compound, space group, case, functional, remark, result, measured
hexagonal BeTe, "P63mc, hexagonal", -, G0W0 with spin-orbit coupling, -, calculated VBM–CBM gap 3.10 eV, "BeTe (zincblende, F-43m): band gap 2.7 eV"
rhombohedral Al4B6O15, "R3, rhombohedral", -, "a learned potential, Reuss's bound at 300 K, on a structure that the potential relaxed and DFT didn't", -, Reuss bulk modulus at 300 K from a machine-learning interatomic potential 103.6 GPa, -
ZnBeTe2, P-4m2, -, r2SCAN+rVV10, -, ρ_calc 5.43 g cm⁻³; formation energy ΔEcp relative to the most competing phases 18 meV per atom; cohesion energy 3.12 eV atom⁻¹, -
orthorhombic MgAl2Te4, "Amm2, orthorhombic", (031)-oriented surface, r2SCAN+rVV10, may be polar, surface energy σ 0.42 J/m^2, -
SnNb2O4, R3m, -, r2SCAN+rVV10, -, K0 60 GPa, -
trigonal Ba3Sc2IrO9, "P-3m1, trigonal", -, "HSE06, on the structure from r2SCAN", -, electronic dielectric constant 5.08, -
hexagonal Sc2TlC, "P63/mmc, hexagonal", -, r2SCAN, -, ρ_calc 6.82 g cm⁻³; formation energy ΔEcp relative to the most competing phases -2 meV per atom; cohesion energy 5.08 eV atom⁻¹; density of states at the Fermi level 0.24 per eV per atom, -
Li2CuTiO4, C2/m, -, r2SCAN+U, -, magnetization M 0.00 μB per atom, -
DyNi3Al9, R32, "(11-29) surface, no spin", r2SCAN, -, surface energy σ 1.82 J/m^2, -
monoclinic BaB2C16, "C2/m, monoclinic", (001)-oriented surface, r2SCAN, -, surface energy σ 0.35 J/m^2, -
orthorhombic ScZrSbTe, "Pmma, orthorhombic", -, r2SCAN+rVV10, -, calculated VBM–CBM gap 0.00 eV, -
tetragonal CaZr2MoIn2, "P4/mmm, tetragonal", -, PBEsol, -, K0 82 GPa, -
monoclinic TlBi(CO3)2, "P21, monoclinic", -, rev-vdW-DF2, -, ρ_calc 6.19 g cm⁻³; formation energy ΔEcp relative to the most competing phases -13 meV per atom, -
orthorhombic perovskite BiInO3, "Pna21, orthorhombic", -, HSE06, -, calculated VBM–CBM gap 4.23 eV, -
Li2CaSn2Te4, R-3m, -, r2SCAN+rVV10, -, frequency of the softest optical mode at the Brillouin-zone center 35 cm⁻¹; max. Gamma-point phonon frequency (incl. LO/TO splitting) 333 cm⁻¹; mean infrared-active phonon frequency 59 cm⁻¹, -
Zr10Al9C16, P63mc, -, r2SCAN, -, ρ_calc 5.20 g cm⁻³; formation energy ΔEcp relative to the most competing phases 40 meV per atom; cohesion energy 6.70 eV atom⁻¹; density of states at the Fermi level 0.14 per eV per atom, -
K2Sn2O3, C2/m, -, AMSET (on r2SCAN's bands), -, electron mobility in the photodiode 51.0 cm² V⁻¹ s⁻¹; photodiode hole mobility μh 128.5 cm² V⁻¹ s⁻¹, -
orthorhombic BaInP2N5, "P212121, orthorhombic", -, r2SCAN+rVV10, -, ΔEf -0.86 eV atom⁻¹, -
tetragonal Sc2Hf5N8, "I4/mmm, tetragonal", "wavelength: 633, thickness: 10", "PBEsol, from the optical spectrum", -, conduction-electron plasma energy 5.08 eV, -
orthorhombic Tc3O8, "Pmma, orthorhombic", -, r2SCAN, -, K0 221 GPa, -
rhombohedral Zr, "R-3m, rhombohedral", (10-17)-oriented surface, r2SCAN+D4, -, surface energy σ 1.67 J/m^2, "Zr (α (hcp), P63/mmc): mean surface energy 1.9 J/m²"
orthorhombic KBC5, "Pmm2, orthorhombic", -, G₀W₀@r2SCAN, -, "calculated min. direct gap (G0W0, incl. SOC) 0.26 eV; calculated difference between the direct and fundamental band gaps (G0W0+SOC) 0.00 eV", -
Ti2CO, R-3m, -, "phonons alone in r2SCAN, at 300 K", -, electron MFP at 300 K from r²SCAN 6.0 nm, -
GaAl3N4, P-43m, -, r2SCAN, -, average volume per atom 10.7 Å3/atom, -
rhombohedral NaWN2, "R-3m, rhombohedral", -, r2SCAN, -, "hyperbolic bandwidth 1.07 eV; CIELAB chroma C*ab 3; L* colour parameter 60; CIELAB a* -2; b* color value (+ yellow, − blue) -2; smallest eigenvalue of the plasma frequency tensor 1.14 eV", -
monoclinic PoTe, "P2, monoclinic", -, r2SCAN+rVV10, -, calculated lowest direct bandgap 0.10 eV, -
δ-GaSe, "P63mc, hexagonal", -, "r2SCAN, static, by perturbation theory", -, max. static d_eff (all polarizations parallel) 0.98 pm/V; powder average of the second-order non-linear coefficient d at zero frequency 0.81 pm/V, -
Zr6ReOs2, Cmcm, -, revTPSS, -, magnetization M 0.00 μB per atom, -
monoclinic MgTi2O5, "C2/c, monoclinic", -, r2SCAN, -, ΔEf -3.27 eV atom⁻¹, "MgTi2O5 (Cmcm): formation enthalpy -3.249 eV/atom (powder, 298 K, quoted from thermochemical tables)"
orthorhombic CsAg2TaTe4, "Ama2, orthorhombic", -, "r2SCAN, harmonic", -, lowest optical phonon frequency ω_opt(Γ) in r2SCAN (< 0 if imaginary) 20 cm⁻¹; r2SCAN maximum zone-center phonon frequency without the nonanalytic correction 215 cm⁻¹; lowest r2SCAN vibrational frequency among modes that double the unit cell (negative for an imaginary mode) -5 cm⁻¹; highest phonon frequency calculated with r2SCAN 219 cm⁻¹, -
monoclinic SrGe2O5, "C2/c, monoclinic", -, HSE06, -, calculated VBM–CBM gap 4.35 eV, -
Cu6Cr3RhMo4O24, C2/c, -, HSE06, -, calculated VBM–CBM gap 1.83 eV, -